How well do first-principles methods describe huanghoite-(Ce) (BaCe(CO3)2F)?

### Volume
| source | value | notes |
|---|---|---|
| r2SCAN+rVV10 | 12.66 Å³/atom | calculated |
| r2SCAN+U | 12.91 Å³/atom | calculated |
| lab | 12.98 Å³/atom | diffraction |

### Density
| source | value | notes |
|---|---|---|
| r2SCAN+U | 4.87 g/cm³ | calculated |
| r2SCAN+rVV10 | 4.97 g/cm³ | calculated |
| lab | 4.84 g/cm³ | huanghoite, X-ray density from cell |